With hybrid DFT (HSE06), we obtain for Cs2F5Tl (space group Cmcm) a calculated lowest direct bandgap of 5.09 eV.

With HSEsol, we obtain for Br2Pb3Se2 (space group C2/m) a calculated lowest direct bandgap of 1.57 eV, a calculated energy gap including spin-orbit interaction of 1.04 eV, a mass density of 6.54 g cm⁻³ and an energy above the lowest-energy combination of other phases of 27 meV/atom. In the lab, Br2Pb3Se2 (cubic) shows a band gap of 1.48 eV and a density of 7.707 g/cm³ (X-ray density).

Calculations on Be2H6Mg (space group I-42d) with hybrid DFT (HSE06) yield a calculated lowest direct bandgap of 6.79 eV.

Calculations on SrBiO2Cl (space group P4/mmm) with r2SCAN+rVV10 yield a calculated lowest direct bandgap of 2.58 eV. In the lab, SrBiO2Cl (Cmcm) shows a band gap of 3.5 eV (powder).

Calculations on In2GaAl2P5 (space group I-4m2) with hybrid DFT (HSE06) yield a calculated lowest direct bandgap of 2.20 eV.

Calculations on As2Cu4P6Si (space group P-1) with hybrid DFT (HSE06) yield a calculated lowest direct bandgap of 1.81 eV, a mass density of 4.58 g cm⁻³ and an energy above the lowest-energy combination of other phases of 21 meV/atom.

With hybrid DFT (HSE06), we obtain for KMnFeAs2 (space group I-4m2) a calculated lowest direct bandgap of 1.16 eV.

Calculations on SrMnO2 (space group P21/c) with r2SCAN+U yield a calculated lowest direct bandgap of 1.81 eV.

Calculations on double perovskite strontium aluminum tantalate with hybrid DFT (HSE06) yield a calculated lowest direct bandgap of 5.27 eV, a mass density of 6.76 g cm⁻³ and an energy above the lowest-energy combination of other phases of -38 meV/atom.

With r2SCAN+rVV10, we obtain for Al2S5Zn2 (space group P3m1) a calculated lowest direct bandgap of 0.88 eV.

Calculations on CCaLi2O4 (space group I-42m) with hybrid DFT (HSE06) yield a calculated lowest direct bandgap of 7.36 eV.

With hybrid DFT (HSE06), we obtain for CaThF6 (space group Pmma) a calculated lowest direct bandgap of 8.95 eV.

Calculations on CaLiO4Sb (space group P2/m) with DFT (r2SCAN) yield a calculated lowest direct bandgap of 3.01 eV.

Calculations on Mg2TiO4 (space group I4/mmm) with hybrid DFT (HSE06) yield a calculated lowest direct bandgap of 3.62 eV.

Calculations on PbSbO2Cl (space group Cmcm) with HSE06+D3 yield a calculated lowest direct bandgap of 2.75 eV, a mass density of 7.29 g cm⁻³ and an energy above the lowest-energy combination of other phases of -71 meV/atom. Experimentally, it has a density of 7.02 g/cm³ (nadorite, single crystal, measured specific gravity).

With r2SCAN+U, we obtain for Co3I8Sr (space group P-3m1) a calculated lowest direct bandgap of 2.09 eV.

With DFT (r2SCAN), we obtain for thallium(III) chloride (space group R-3c) a calculated lowest direct bandgap of 1.27 eV.

Calculations on Li5S2Se (space group P3m1) with hybrid DFT (HSE06) yield a calculated lowest direct bandgap of 1.94 eV.

Calculations on F4Fe2MnO2 (space group P4_2/mnm) with r2SCAN+U+rVV10 yield a calculated lowest direct bandgap of 1.43 eV.

With DFT (r2SCAN), we obtain for O3Rb3Rh (space group Cmcm) a calculated lowest direct bandgap of 1.17 eV.

With hybrid DFT (HSE06), we obtain for tricalcium magnesium disilicate (space group C2/c) a calculated lowest direct bandgap of 6.80 eV, a mass density of 3.31 g cm⁻³ and an energy above the lowest-energy combination of other phases of 36 meV/atom. Experimentally, Ca3MgSi2O8 (merwinite, P21/c) has a density of 3.33 g/cm³.

With hybrid DFT (HSE06), we obtain for RbTe (space group Pbam) a calculated lowest direct bandgap of 1.74 eV.

Calculations on BaO6Pb2W (space group R3) with r2SCANh yield a calculated lowest direct bandgap of 3.46 eV, a mass density of 8.56 g cm⁻³ and an energy above the lowest-energy combination of other phases of 96 meV/atom.

With hybrid DFT (HSE06), we obtain for HfMgTe3 (space group Fddd) a calculated lowest direct bandgap of 0.38 eV.